Computed values

When Ca2V2O7 (space group P-1) is calculated with Boltzmann equation in r²SCAN, the Wigner coherence term as a fraction of the total lattice thermal conductivity at 300 K (r2SCAN, Boltzmann transport) is 23.40 %, the ratio of κL in the most conductive direction to that in the least conductive at 300 K (Boltzmann transport, r²SCAN) is 1.52, the lattice contribution to the thermal conductivity along the least conducting axis at 300 K, calculated by solving the BTE with the r²SCAN functional is 2.03 W/m·K, the mean phonon Γ/ω at 300 K (r2SCAN BTE) is 3.33 % and the mean phonon thermal conductivity at 300 K calculated with the r2SCAN functional is 2.4 W/m·K. We ran Boltzmann equation in r²SCAN on trigonal ordered Mg0.5Zn0.5Se0.5S0.5 (space group No. 156) and found that its Wigner coherence term as a fraction of the total lattice thermal conductivity at 300 K (r2SCAN, Boltzmann transport) is 0.40 %, its ratio of κL in the most conductive direction to that in the least conductive at 300 K (Boltzmann transport, r²SCAN) is 1.39, its lattice contribution to the thermal conductivity along the least conducting axis at 300 K, calculated by solving the BTE with the r²SCAN functional is 13.61 W/m·K, its mean phonon Γ/ω at 300 K (r2SCAN BTE) is 1.03 % and its mean phonon thermal conductivity at 300 K calculated with the r2SCAN functional is 17.1 W/m·K. When theta-alumina is calculated with Boltzmann equation in r²SCAN+rVV10, the Wigner coherence term as a fraction of the total lattice thermal conductivity at 300 K (r2SCAN, Boltzmann transport) is 1.09 %, the ratio of κL in the most conductive direction to that in the least conductive at 300 K (Boltzmann transport, r²SCAN) is 1.81, the lattice contribution to the thermal conductivity along the least conducting axis at 300 K, calculated by solving the BTE with the r²SCAN functional is 29.60 W/m·K, the mean phonon Γ/ω at 300 K (r2SCAN BTE) is 0.67 % and the average κ_lat (r2SCAN+vdW, 300 K) is 40.1 W/m·K. Experiment gives Al2O3 (phase not stated) a thermal conductivity of 35 W/(m K) (ceramic, 99.7 HF grade). When orthorhombic Te2SeO7 (space group No. 31) is calculated with Boltzmann equation in r²SCAN+rVV10, the Wigner coherence term as a fraction of the total lattice thermal conductivity at 300 K (r2SCAN, Boltzmann transport) is 15.11 %, the lowest directional κL at 300 K (r2SCAN+vdW) is 1.31 W/m·K, the average frequency-normalised phonon broadening at 300 K from r2SCAN including dispersion interactions is 2.8 % and the average lattice thermal conductivity at 300 K from the Boltzmann transport equation with r2SCAN is 1.63 W/m·K. When cubic ordered ZnSe0.25S0.75 (space group No. 215) is calculated with Boltzmann equation in r²SCAN, the Wigner coherence term as a fraction of the total lattice thermal conductivity at 300 K (r2SCAN, Boltzmann transport) is 1.05 %, the ratio of κL in the most conductive direction to that in the least conductive at 300 K (Boltzmann transport, r²SCAN) is 1.00, the lattice contribution to the thermal conductivity along the least conducting axis at 300 K, calculated by solving the BTE with the r²SCAN functional is 21.11 W/m·K, the mean phonon Γ/ω at 300 K (r2SCAN BTE) is 1.53 % and the mean phonon thermal conductivity at 300 K calculated with the r2SCAN functional is 21.1 W/m·K. When triclinic Y4Zr3O12 (space group No. 2) is calculated with Boltzmann equation in r²SCAN, the Wigner coherence term as a fraction of the total lattice thermal conductivity at 300 K (r2SCAN, Boltzmann transport) is 9.14 %, the r2SCAN anisotropy ratio (max/min) of the lattice thermal conductivity κL at 300 K is 1.37, the κ_lat along the lowest-conductivity axis (T = 300 K, r²SCAN) is 5.38 W/m·K, the average frequency-normalised phonon broadening at 300 K at the r2SCAN level is 2.1 % and the average lattice thermal conductivity at 300 K from the Boltzmann transport equation with r2SCAN is 6.37 W/m·K. When orthorhombic SrCaSn (space group No. 62) is calculated with Boltzmann equation in r²SCAN+rVV10, the Wigner coherence term as a fraction of the total lattice thermal conductivity at 300 K (r2SCAN, Boltzmann transport) is 4.97 %, the ratio of κL in the most conductive direction to that in the least conductive at 300 K (Boltzmann transport, r²SCAN) is 1.23, the lattice contribution to the thermal conductivity along the least conducting axis at 300 K, calculated by solving the BTE with the r²SCAN functional is 1.98 W/m·K, the average frequency-normalised phonon broadening at 300 K from r2SCAN including dispersion interactions is 1.3 % and the average lattice thermal conductivity at 300 K from the Boltzmann transport equation with r2SCAN is 2.17 W/m·K. When orthorhombic Rb2PbO3 (space group No. 36) is calculated with Boltzmann equation in r²SCAN, the Wigner coherence term as a fraction of the total lattice thermal conductivity at 300 K (r2SCAN, Boltzmann transport) is 19.89 %, the ratio of κL in the most conductive direction to that in the least conductive at 300 K (Boltzmann transport, r²SCAN) is 1.90, the lattice contribution to the thermal conductivity along the least conducting axis at 300 K, calculated by solving the BTE with the r²SCAN functional is 0.88 W/m·K, the mean phonon Γ/ω at 300 K (r2SCAN BTE) is 6.98 % and the mean phonon thermal conductivity at 300 K calculated with the r2SCAN functional is 1.2 W/m·K. We ran Boltzmann equation in r²SCAN+rVV10 on rhombohedral ordered Hg0.5Zn0.5S (space group No. 160) and found that its Wigner coherence term as a fraction of the total lattice thermal conductivity at 300 K (r2SCAN, Boltzmann transport) is 7.40 %, its ratio of κL in the most conductive direction to that in the least conductive at 300 K (Boltzmann transport, r²SCAN) is 2.07, its lattice contribution to the thermal conductivity along the least conducting axis at 300 K, calculated by solving the BTE with the r²SCAN functional is 0.88 W/m·K, its mean phonon Γ/ω at 300 K (r2SCAN BTE) is 5.52 % and its average κ_lat (r2SCAN+vdW, 300 K) is 1.51 W/m·K. When tetragonal LaCdAsO (space group No. 129) is calculated with Boltzmann equation in r²SCAN, the Wigner coherence term as a fraction of the total lattice thermal conductivity at 300 K (r2SCAN, Boltzmann transport) is 3.58 %, the ratio of κL in the most conductive direction to that in the least conductive at 300 K (Boltzmann transport, r²SCAN) is 2.06, the lattice contribution to the thermal conductivity along the least conducting axis at 300 K, calculated by solving the BTE with the r²SCAN functional is 2.19 W/m·K, the mean phonon Γ/ω at 300 K (r2SCAN BTE) is 2.71 % and the average lattice thermal conductivity at 300 K from the Boltzmann transport equation with r2SCAN is 3.75 W/m·K. We ran Boltzmann equation in r²SCAN on orthorhombic Ca3Ti2O7 (space group No. 36) and found that its Wigner coherence term as a fraction of the total lattice thermal conductivity at 300 K (r2SCAN, Boltzmann transport) is 31.91 %, its ratio of κL in the most conductive direction to that in the least conductive at 300 K (Boltzmann transport, r²SCAN) is 1.09, its lattice contribution to the thermal conductivity along the least conducting axis at 300 K, calculated by solving the BTE with the r²SCAN functional is 3.32 W/m·K, its mean phonon Γ/ω at 300 K (r2SCAN BTE) is 3.78 % and its mean phonon thermal conductivity at 300 K calculated with the r2SCAN functional is 3.5 W/m·K. When Ca2SnO4 (space group Pbam) is calculated with Boltzmann equation in r²SCAN, the Wigner coherence term as a fraction of the total lattice thermal conductivity at 300 K (r2SCAN, Boltzmann transport) is 3.08 %, the ratio of κL in the most conductive direction to that in the least conductive at 300 K (Boltzmann transport, r²SCAN) is 1.94, the lattice contribution to the thermal conductivity along the least conducting axis at 300 K, calculated by solving the BTE with the r²SCAN functional is 8.72 W/m·K, the average frequency-normalised phonon broadening at 300 K at the r2SCAN level is 1.4 % and the average lattice thermal conductivity at 300 K from the Boltzmann transport equation with r2SCAN is 11.48 W/m·K. When ZnO (space group F-43m) is calculated with Boltzmann equation in r²SCAN, the Wigner coherence term as a fraction of the total lattice thermal conductivity at 300 K (r2SCAN, Boltzmann transport) is 1.00 %, the ratio of κL in the most conductive direction to that in the least conductive at 300 K (Boltzmann transport, r²SCAN) is 1.00, the lattice contribution to the thermal conductivity along the least conducting axis at 300 K, calculated by solving the BTE with the r²SCAN functional is 52.96 W/m·K, the mean phonon Γ/ω at 300 K (r2SCAN BTE) is 0.70 % and the mean phonon thermal conductivity at 300 K calculated with the r2SCAN functional is 52.96 W/m·K. As measured, ZnO (P63mc) has a thermal conductivity of 54 W/(m K) (300 K, handbook value). When monoclinic Y2GeTe4 (space group No. 12) is calculated with Boltzmann equation in r²SCAN+rVV10, the Wigner coherence term as a fraction of the total lattice thermal conductivity at 300 K (r2SCAN, Boltzmann transport) is 21.02 %, the κL,max/κL,min (r2SCAN+vdW, 300 K) is 1.37, the lowest directional κL at 300 K (r2SCAN+vdW) is 0.73 W/m·K, the average frequency-normalised phonon broadening at 300 K from r2SCAN including dispersion interactions is 6.1 % and the average lattice thermal conductivity at 300 K from the Boltzmann transport equation with r2SCAN is 0.85 W/m·K. We ran Boltzmann equation in r²SCAN on monoclinic ordered MgSnAs1.5P0.5 (space group No. 5) and found that its Wigner coherence term as a fraction of the total lattice thermal conductivity at 300 K (r2SCAN, Boltzmann transport) is 0.48 %, its ratio of κL in the most conductive direction to that in the least conductive at 300 K (Boltzmann transport, r²SCAN) is 1.19, its lattice contribution to the thermal conductivity along the least conducting axis at 300 K, calculated by solving the BTE with the r²SCAN functional is 11.93 W/m·K, its mean phonon Γ/ω at 300 K (r2SCAN BTE) is 0.82 % and its mean phonon thermal conductivity at 300 K calculated with the r2SCAN functional is 12.8 W/m·K. We ran Boltzmann equation in r²SCAN on monoclinic Rb3FeO3 (space group No. 12) and found that its Wigner coherence term as a fraction of the total lattice thermal conductivity at 300 K (r2SCAN, Boltzmann transport) is 27.55 % and its average frequency-normalised phonon broadening at 300 K at the r2SCAN level is 6.4 %. When trirutile iron(II) tantalate is calculated with Boltzmann equation in r²SCAN, the Wigner coherence term as a fraction of the total lattice thermal conductivity at 300 K (r2SCAN, Boltzmann transport) is 10.82 % and the mean phonon Γ/ω at 300 K (r2SCAN BTE) is 3.24 %. We ran Boltzmann equation in r²SCAN+rVV10 on monoclinic ordered ZnSnSb1.5As0.5 (space group No. 5) and found that its Wigner coherence term as a fraction of the total lattice thermal conductivity at 300 K (r2SCAN, Boltzmann transport) is 0.81 %, its ratio of κL in the most conductive direction to that in the least conductive at 300 K (Boltzmann transport, r²SCAN) is 1.01, its lattice contribution to the thermal conductivity along the least conducting axis at 300 K, calculated by solving the BTE with the r²SCAN functional is 10.88 W/m·K, its mean phonon Γ/ω at 300 K (r2SCAN BTE) is 1.13 % and its average κ_lat (r2SCAN+vdW, 300 K) is 10.95 W/m·K. When mullite-type Al5O6(BO3) is calculated with Boltzmann equation in r²SCAN, the Wigner coherence term as a fraction of the total lattice thermal conductivity at 300 K (r2SCAN, Boltzmann transport) is 7.64 %, the r2SCAN anisotropy ratio (max/min) of the lattice thermal conductivity κL at 300 K is 1.69, the κ_lat along the lowest-conductivity axis (T = 300 K, r²SCAN) is 6.85 W/m·K, the average frequency-normalised phonon broadening at 300 K at the r2SCAN level is 1.1 % and the average lattice thermal conductivity at 300 K from the Boltzmann transport equation with r2SCAN is 9.24 W/m·K. In experiments on it, the thermal conductivity is 4.96 W/(m K) (ceramic, 298 K, 99% dense). We ran Boltzmann equation in r²SCAN+rVV10 on Cd4BeTe5 (space group I-4) and found that its Wigner coherence term as a fraction of the total lattice thermal conductivity at 300 K (r2SCAN, Boltzmann transport) is 2.53 %, its ratio of κL in the most conductive direction to that in the least conductive at 300 K (Boltzmann transport, r²SCAN) is 1.16, its lattice contribution to the thermal conductivity along the least conducting axis at 300 K, calculated by solving the BTE with the r²SCAN functional is 3.26 W/m·K, its mean phonon Γ/ω at 300 K (r2SCAN BTE) is 1.45 % and its average lattice thermal conductivity at 300 K from the Boltzmann transport equation with r2SCAN is 3.62 W/m·K. When ilmenite cadmium metastannate (space group No. 148) is calculated with Boltzmann equation in r²SCAN, the Wigner coherence term as a fraction of the total lattice thermal conductivity at 300 K (r2SCAN, Boltzmann transport) is 2.91 %, the κL,max/κL,min (r2SCAN+vdW, 300 K) is 1.47, the lowest directional κL at 300 K (r2SCAN+vdW) is 6.22 W/m·K, the average frequency-normalised phonon broadening at 300 K from r2SCAN including dispersion interactions is 1.71 % and the average lattice thermal conductivity at 300 K (r2SCAN, dispersion-corrected for layered and chain structures) is 8.18 W/m·K. When monoclinic AgCdGaTe3 (space group No. 8) is calculated with Boltzmann equation in r²SCAN+rVV10, the Wigner coherence term as a fraction of the total lattice thermal conductivity at 300 K (r2SCAN, Boltzmann transport) is 4.00 %, the ratio of κL in the most conductive direction to that in the least conductive at 300 K (Boltzmann transport, r²SCAN) is 1.32, the lattice contribution to the thermal conductivity along the least conducting axis at 300 K, calculated by solving the BTE with the r²SCAN functional is 1.42 W/m·K, the mean phonon Γ/ω at 300 K (r2SCAN BTE) is 3.40 % and the average lattice thermal conductivity at 300 K from the Boltzmann transport equation with r2SCAN is 1.60 W/m·K. We ran Boltzmann equation in r²SCAN on CoScTe (space group F-43m) and found that its Wigner coherence term as a fraction of the total lattice thermal conductivity at 300 K (r2SCAN, Boltzmann transport) is 0.40 %, its ratio of κL in the most conductive direction to that in the least conductive at 300 K (Boltzmann transport, r²SCAN) is 1.00, its lattice contribution to the thermal conductivity along the least conducting axis at 300 K, calculated by solving the BTE with the r²SCAN functional is 15.01 W/m·K, its mean phonon Γ/ω at 300 K (r2SCAN BTE) is 0.44 % and its mean phonon thermal conductivity at 300 K calculated with the r2SCAN functional is 15.01 W/m·K. When orthorhombic La4O4Se3 (space group No. 38) is calculated with Boltzmann equation in r²SCAN, the Wigner coherence term as a fraction of the total lattice thermal conductivity at 300 K (r2SCAN, Boltzmann transport) is 4.76 %, the ratio of κL in the most conductive direction to that in the least conductive at 300 K (Boltzmann transport, r²SCAN) is 2.10, the lattice contribution to the thermal conductivity along the least conducting axis at 300 K, calculated by solving the BTE with the r²SCAN functional is 2.75 W/m·K, the average frequency-normalised phonon broadening at 300 K at the r2SCAN level is 1.8 % and the mean phonon thermal conductivity at 300 K calculated with the r2SCAN functional is 4.36 W/m·K.